Simulation summary

α-CaF2, [110] axis strained uniaxially by +1.5% / rSCAN / V/N 13.5 Å^3/atom; vs experimental value: unstrained CaF2 (Fm-3m): volume 13.58 Å³/atom (diffraction)
ordered GeHf0.5Ti0.5O3 (Amm2) / MACE-MPA-0 (machine-learned potential) (remark: without LO-TO splitting) / top zone-centre optical mode 656 cm-1
ordered AlP0.5As0.25Sb0.25 (Pmm2), biaxially strained by -2% in the (010) plane / DFT (r2SCAN) / V/N 22.5 Å^3/atom
HgBe3S2Se2 (P3m1) / SevenNet-0 (machine-learned potential) / Voigt–Reuss–Hill shear modulus 28.06 GPa / E_VRH 72.80 GPa / elastic stiffness coefficient c11 91.99 GPa / elastic stiffness coefficient c12 39.83 GPa / elastic stiffness coefficient c13 36.81 GPa / elastic stiffness coefficient c33 134.2 GPa
Al3PAs2 (P3m1), +1.5% biaxial strain in the (0001) plane / DFT (PBEsol) / strain energy 4.956 meV per atom / direction-averaged in-plane stress σip (positive for tension) 2.397 GPa
Sn3Ge2Si (Imm2) / PET-OMat-S (machine-learned potential) / frequency of the lowest Γ-point optical mode (negative values denote imaginary frequencies) 55.72 cm-1
Tl-1201 (Ba2CuTlO5), biaxially strained by +3% in the (001) plane / PBE+D3 (remark: doubtful) / DOS within ~0.2 eV of EF 0.692 states/eV per atom
NbSiC2 (R3m) / DFT (PBEsol) / heat of formation 0.12 eV per atom
hexagonal WC (P-6m2), biaxially strained by +1.5% in the (0001) plane / DFT (PBE) / V/N 10.8 Å^3/atom; vs experimental value: unstrained WC (P-6m2): volume 10.38 Å³/atom (300 K, diffraction)
WTiSi2 (P-6m2) / DFT-LDA / DOS within ~0.2 eV of EF 0.430 states/eV per atom / avg. Fermi velocity vF 4.672 10⁵ m/s / Voigt–Reuss–Hill shear modulus 89.65 GPa / E_VRH 232.2 GPa / elastic stiffness coefficient c11 245.2 GPa / elastic stiffness coefficient c12 129.4 GPa
MgNb2O6 (P-421m) / HSE06@PBE / calculated band gap Eg 4.43 eV; vs experimental value: MgNb2O6 (Pbcn): optical gap 4.2 eV (single crystal, 15 K, optical absorption edge)
Al5P4As (I-4), -2.4% uniaxial strain along [001] / DFT (r2SCAN) / calculated band gap Eg 1.65 eV
LiSbF4 (R-3m) / DFT-LDA / electron effective mass 1.42 m_e
IrNi3Si8 (Cmmm) / SevenNet-0 (machine-learned potential) / heat of formation -0.40 eV per atom
Co4PtSi10 (C2/m) / DFT (PBE) / DOS within ~0.4 eV of EF 0.309 states/eV per atom
NbSe2, nanosheet, ε_biax = +1.5% in plane / DFT (r2SCAN) / frequency of the lowest Γ-point optical mode (negative values denote imaginary frequencies) 125.3 cm-1
2H-ZnSe, biaxially strained by -1.5% in the (0001) plane / DFT (PBEsol) (remark: doubtful) / mean electronic dielectric constant ε∞ 7.226 / n∞ (orientational average) 2.688; vs experimental value: unstrained ZnSe (F-43m): refractive index 2.61 (at 600 nm, CVD material); unstrained ZnSe (phase not stated): electronic permittivity 5.9 (optical dielectric constant)
LiBiO3 (R-3c), fixed LiNbO3 cell / DFT (PBEsol) / calculated band gap Eg 1.23 eV; vs experimental value: unstrained LiBiO3 (Pccn): optical gap 1.7 eV (diffuse reflectance)
CoRu (P4/mmm) / LDA (VWN) (remark: doubtful) / magnetic moment per atom 0.00 μB/atom
YAlO3 (R32) / hybrid DFT (HSE06) / calculated Eg (direct) 6.045 eV
zinc-blende SiGe (F-43m) / DFT (PBE) / V/N 22.1 Å^3/atom
anatase-type ZrO2 (I41/amd) / SCAN / V/N 14.3 Å^3/atom; vs experimental value: ZrO2 (P21/c): volume 11.70 Å³/atom (diffraction)
YBiAlN3 (Imm2), at 4 GPa / DFT (PBE) / electron effective mass 2.18 m_e
HfVS4 (P-4m2) / PET-OMat-S (machine-learned potential) / V/N 18.9 Å^3/atom